Simulation summary

DFT (PBE) predicts that monoclinic SnSiO₄ in P2 has a lowest q = 0 optical phonon frequency ν_opt (minus sign if imaginary) of 41.85 cm-1, a direction-averaged optical dielectric constant of 2.946 and a zero-frequency electronic refractive index (directional average) of 1.716.
PET-OMat-S (machine-learned potential) predicts that monoclinic Ta₂Ti₂Si₃Ge in Pm has a lowest q = 0 optical phonon frequency ν_opt (minus sign if imaginary) of 91.47 cm-1.
MACE-MPA-0 (machine-learned potential) predicts that a nanosheet of germanium(II) selenide (remark: doubtful: it relaxed to a cell whose proportions differ from the given one's by over 8%) has a lowest q = 0 optical phonon frequency ν_opt (minus sign if imaginary) of 68.29 cm-1.
PBE+D3(BJ) gives 1T-HfS2 in P-3m1 a lowest q = 0 optical phonon frequency ν_opt (minus sign if imaginary) of 156.3 cm-1.
DFT-LDA gives tetragonal GeSiC₂ in P4̄m2 a lowest q = 0 optical phonon frequency ν_opt (minus sign if imaginary) of 285.9 cm-1.
DFT (PBE) gives stishovite (SiO2) in P42/mnm (+2.4% shear strain between [001] and [100]) a lowest q = 0 optical phonon frequency ν_opt (minus sign if imaginary) of 222.7 cm-1 and a direction-averaged optical dielectric constant of 3.470. Measurements on unstrained SiO2 (amorphous) find an electronic permittivity of 2.25.
DFT (PBEsol) gives rhombohedral BaAl₂B₂O₇ in R32 (ε_biax = -1.5% in the (0001) plane) a lowest q = 0 optical phonon frequency ν_opt (minus sign if imaginary) of 18.17 cm-1, a direction-averaged optical dielectric constant of 2.542, a zero-frequency electronic refractive index (directional average) of 1.594 and an optical birefringence (extraordinary minus ordinary) of -0.072. In the lab, unstrained BaAl2B2O7 (R32) shows an electronic permittivity of 2.46 (in the basal plane, square of the refractive index at the longest measured wavelength).
DFT-LDA predicts that GaBNAs in P-6m2 (-1% uniaxial strain along [11-20]) has a lowest q = 0 optical phonon frequency ν_opt (minus sign if imaginary) of 33.33 cm-1.